Simulation summary

ordered Cd₀.₃₇₅Zn₀.₆₂₅ (space group Pmm2), at p = 12 GPa by AM05 => density of states within about 0.2 eV of the Fermi energy 0.224 states/eV per atom
InGa₃Al₂N₆ (space group P3m1), (0001) in-plane biaxial strain of -0.75% by HSE06@PBE => computed minimum vertical band gap 2.166 eV
InP (space group P63mc), on the lattice of InAs by PBE (remark: without LO-TO splitting) => highest optical phonon frequency at Γ 270 cm^-1; vs measured: unstrained InP (zinc blende, F-43m): highest zone-centre phonon = 305 cm⁻¹ (single crystal, 300 K, Raman scattering)
diindium pentatelluride (In₂Te₅) (space group I4/m), +1.5% [001] uniaxial strain by PBEsol => mean strain normal to the load axis -0.249 %